1. CaAl₄O₇ (space group C2/c, no. 15): r2SCAN density ρ 2.897 g cm⁻³, average nearest-neighbor distance 1.795 Å, length of lattice vector a 12.86 Å, unit-cell edge length b 8.876 Å, cell length c 5.449 Å, lattice parameter β (conventional cell) 106.5 deg [experiment: density = 2.9 g/cm³ (specific gravity), a = 12.886, b = 8.883, c = 5.442 Å (295 K, powder X-ray diffraction, on the paper's own axes)]